Formula, Symmetry, System, experimental value, Functional, Remark, Result
AlGaY2N4, P3m1, -, -, PBEsol, -, cell volume per atom 14.3 A^3/atom
Ni2W, Immm, +2% biaxial strain in the (001) plane, -, PBEsol, -, min. optical phonon freq. at Γ (imag. as negative) 130.5 1/cm
TiNbCN, Pmm2, -, -, PBEsol, doubtful, electrical resistivity at 300 K 75.5 μΩ cm
SO3, P6_322, -, SO3 (Pna21): volume = 14.49 Å³/atom (diffraction), r2SCAN, -, cell volume per atom 7.4 A^3/atom
CdNi4Sb, C2/m, -, -, r2SCAN, -, min. optical phonon freq. at Γ (imag. as negative) -63.82 1/cm
Mg3STe2, P-3m1, "+2% biaxial strain in the (10-10) plane, other dimensions held", -, HSE06, -, calculated electronic band gap 0.96 eV
Sn3SeS5, R3, -, -, SCAN+rVV10, -, hole effective mass (harmonic mean over directions) 1.030 mₑ
BiCu4In4Sb3, P-43m, -, -, MACE-MPA-0 (machine-learned potential), -, compression modulus 59 GPa
CuPt, R-3m, -, -, PBEsol, -, min. optical phonon freq. at Γ (imag. as negative) 53.08 1/cm
Au4Ta, C2/m, -, -, r2SCAN, -, ΔH_f 0.02 eV/atom
La2Ru3Pt, R-3m, -, -, BEEF-vdW, -, density of electronic states g(E) within roughly 0.2 eV on either side of the Fermi level 0.781 states/eV per atom
La3RhAl3Sn2, P-62m, -, -, PBEsol, -, second-order elastic constant C33 141.9 GPa; second-order elastic constant C44 69.43 GPa; ν_VRH 0.247; polycrystalline longitudinal sound velocity 4.573 km s⁻¹; transverse acoustic velocity v_T in polycrystalline form 2.650 km s⁻¹; elastic Debye temperature θ_D 304.0 K
RhMo4, R-3m, -, -, optB86b-vdW, -, density of electronic states g(E) within roughly 0.2 eV on either side of the Fermi level 1.072 states/eV per atom
CoNbTiSi2, I-4m2, -, -, r2SCAN, -, min. optical phonon freq. at Γ (imag. as negative) 87.77 1/cm
GaTi2, P6_3/mmc, -, -, r2SCAN, -, calculated electronic band gap 0.00 eV
AlMoNbW, P4mm, -, -, PBEsol, -, (ρλ)_ab 9.672 10⁻¹⁶ Ω m²; ρλ figure of merit for c-axis transport 8.926 10⁻¹⁶ Ω m²; ν_VRH 0.362; polycrystalline longitudinal sound velocity 5.309 km s⁻¹; transverse acoustic velocity v_T in polycrystalline form 2.466 km s⁻¹; elastic Debye temperature θ_D 328.8 K
MgOCl, C2/m, -, -, MACE-MPA-0+D3(BJ) (machine-learned potential), -, ΔH_f -1.95 eV/atom
Au3K3H4F2, Cm, -, -, PBEsol, without LO-TO splitting, highest-frequency Γ mode without LO–TO splitting 2258 1/cm
Cu2HgGeS2Te2, C2, +1% biaxial strain in the (010) plane, -, HSE06, -, cell volume per atom 24.4 A^3/atom
IrCdF6, R-3, -, -, SCAN+rVV10, -, magnetization M 0.12 μB per atom
cubic ZnTe, -, "+2.25% biaxial strain in the (111) plane, other dimensions held", unstrained ZnTe (F-43m): band gap = 2.3 eV (300 K), HSE06, -, calculated electronic band gap 1.92 eV
RhIrHfMg, F-43m, -, -, HISS, -, density of electronic states g(E) within roughly 0.2 eV on either side of the Fermi level 0.061 states/eV per atom; Hill-averaged shear modulus G_H 107.2 GPa; Young's modulus E in the Hill approximation 272.2 GPa; second-order elastic constant C11 325.2 GPa; second-order elastic constant C12 133.1 GPa; second-order elastic constant C44 115.3 GPa
Ga2AuZnBa, Imm2, -, -, PBEsol, -, min. optical phonon freq. at Γ (imag. as negative) 58.92 1/cm; electron-phonon mass enhancement parameter λ 0.592; electronic mean free path at T = 300 K 5.831 nm
AlGaSc2N4, P4/mmm, at 7.5 GPa, -, M08-HX, -, calculated smallest valence-to-conduction band gap at the same k-point 4.741 eV
AlAgIrMg, F-43m, -, -, PBEsol, -, cell volume per atom 15.0 A^3/atom
InBSb2, R3m, -, -, PBEsol, -, density of electronic states g(E) within roughly 0.2 eV on either side of the Fermi level 0.323 states/eV per atom
ZrHf3H8, I4/mmm, -, -, PBEsol, -, density of electronic states g(E) within roughly 0.4 eV on either side of the Fermi level 0.193 states/eV per atom; maximum phonon frequency at Γ (simulation cell) 1379 1/cm; formation energy referenced to the I4/mmm phases of ZrH2 and HfH2 -1.457 meV per atom
BeSrAsH, P3m1, -, -, AFQMC, -, cohesive energy 3.462 eV/atom
AlCu2BSe4, I-4, +3% uniaxial strain along [001], -, PBEsol, -, min. optical phonon freq. at Γ (imag. as negative) 69.06 1/cm
ZnRb2O2, Ibam, -, -, r2SCAN, without LO-TO splitting, highest-frequency Γ mode without LO–TO splitting 479 1/cm
Mn2HfO6, P-31m, -, -, r2SCAN, not the ground state, hole effective mass (harmonic mean over directions) 1.568 mₑ; highest spin magnetic moment among all atomic sites 2.608 Bohr magnetons
Ag4I3Cl, Pm-3m, -, -, HSE06, -, calculated electronic band gap 1.17 eV